According to r²SCAN, against HSE06's band edges, interstitial H in Li7CuGa8Te16 (space group P-4) has a donor CTL below the CB minimum of 1.03 eV, an acceptor ionization energy ΔEA from the valence band edge of 1.09 eV, a depth of the defect's deepest level from the nearer band edge of 1.03 eV and a formation energy of H_i⁺ at the VBM of 0.80 eV.
According to HSE, La2ZnSiN4 (space group I-4) has a V/N of 13.9 Å³ per atom.
According to r²SCAN, tetragonal ThB2C2 (space group P4/mbm) has a V/N of 11.1 Å³ per atom.
According to r²SCAN+rVV10, the Ag interstitial in tetragonal Mg22SnTe24 (space group P-42m) (remark: may include the filling of a band) has a binding energy Eb of one inserted Ag atom of -0.26 eV.
At the r²SCAN level, monoclinic Zn2As2O7 (space group P2_1/c) shows an E_f of -1.45 eV per atom.
According to r²SCAN+rVV10, tetragonal KGaGe4Se10 (space group I-4) has a ρ of 3.52 g/cm^3, a formation energy with respect to competing phases of 60 meV/atom and an energy of cohesion of 3.40 eV per atom.
According to r²SCAN, tetragonal ZnGa2SnP4 (space group I-4) has a magnetic moment of 0.00 Bohr magnetons per atom.
According to r²SCAN+rVV10, the monoclinic OsAsSe (001) surface (space group P2_1/c) has a γ_surf of 1.49 J/m^2.
According to r²SCAN, rhombohedral ScZr2Ni2 (space group R-3) has a ρ of 6.37 g/cm^3, a formation energy with respect to competing phases of 88 meV/atom, an energy of cohesion of 5.25 eV per atom and a density of states at the Fermi level of 1.08 per eV per atom.
According to r²SCAN, Lu2NiSn6 (space group Cmmm) has an E_f of -0.39 eV per atom.
According to r²SCAN, LiMgB3C3 (space group R-3c) has a formation energy with respect to competing phases of 46 meV/atom and an energy of cohesion of 5.85 eV per atom.
According to r²SCAN, rhombohedral Al6TeO12 (space group R-3) has a modulus of rigidity of 123 GPa and an E of 315 GPa.
According to r²SCAN, hexagonal Cu2PtRe3N6 (space group P-62m) has a magnetic moment of 0.00 Bohr magnetons per atom.
According to r²SCAN, monoclinic Rb4BaCa3Zr2O10 (space group C2) has a calculated smallest direct gap of 3.74 eV.
At the PBEsol ΔSCF, scaled to measurement level, CaLaAlGeN4 (space group I-4) shows an estimated energy of the first Ce³⁺ 4f–5d absorption band of 2.62 eV.
According to HSE, Bi14Mo5O36 (space group C2) has a calculated energy band gap of 3.64 eV.
According to r²SCAN+rVV10, tetragonal BaY2O2 (space group I4/mmm) has a magnetic moment of 0.00 Bohr magnetons per atom.
At the r²SCAN level, the (100) surface of ZnSiN2 (space group P-4m2) shows a γ_surf of 2.48 J/m^2.
According to the study of adsorption in BEEF-vdW (on RPBE's structures), the (0001) surface of W2Pt2C (space group P63/mmc) (slab: large) has a BEEF-vdW ensemble uncertainty in the F adsorption energy of 0.12 eV.
According to r²SCAN, hexagonal AlTa2N3 (space group P6_3/mmc) has a V/N of 9.9 Å³ per atom.
According to r²SCAN, trigonal Lu3Hf13AsTe31 (space group P3m1) has a magnetic moment of 0.00 Bohr magnetons per atom.
According to r²SCAN+rVV10, tetragonal CdZnSe2 (space group P-4m2) has a calculated energy band gap of 1.30 eV. Experimentally, CdZnSe2 (alloy, F-43m) has a band gap of 2.1 eV (experimental value quoted from Adachi's 2009 compilation).
At the an estimate of Ce³⁺'s light (r²SCAN+U ΔSCF and a learned potential's force constants, scaled to measurement) level, datolite-type GdGeBO5 shows a predicted energy of the 5d–4f luminescence of Ce³⁺ of 3.47 eV.
According to r²SCAN, orthorhombic Mn2AlTe4 (space group Pnma) has a magnetic moment of 1.29 Bohr magnetons per atom.
According to r²SCAN+rVV10, the rhombohedral Al7Sb3Te7 (11-20) surface (space group R3) has a γ_surf of 0.31 J/m^2.
At the r²SCAN level, monoclinic Cd3ZnP8 (space group P2_1) shows a clamped-ion permittivity ε∞ computed with the r2SCAN functional of 8.97.
According to r²SCANh, pyrite-type CdO2 has a V/N of 12.4 Å³ per atom.
At the r²SCAN level, trigonal Ni3GeSi5 (space group P3m1) shows a ρ of 5.34 g/cm^3, a formation energy with respect to competing phases of 44 meV/atom, an energy of cohesion of 4.86 eV per atom and a density of states at the Fermi level of 0.28 per eV per atom.
According to r²SCAN, hexagonal LiMn6Si6 (space group P6/mmm) has a V/N of 13.0 Å³ per atom.
According to GGA-PBEsol, orthorhombic Nb2Ge (space group Pnma) has a magnetic moment of 0.00 Bohr magnetons per atom.
At the HSE level, triclinic P15S2 (space group P1) shows a calculated energy band gap of 0.82 eV.
At the r²SCAN level, orthorhombic CaZr2O4 (space group Cmcm) shows a compression modulus of 162 GPa.